DFT results

gurimite (barium orthovanadate) | AM05 | volume per atom: 15.7 Å^3/atom [experiment: volume = 15.88 Å³/atom (diffraction)]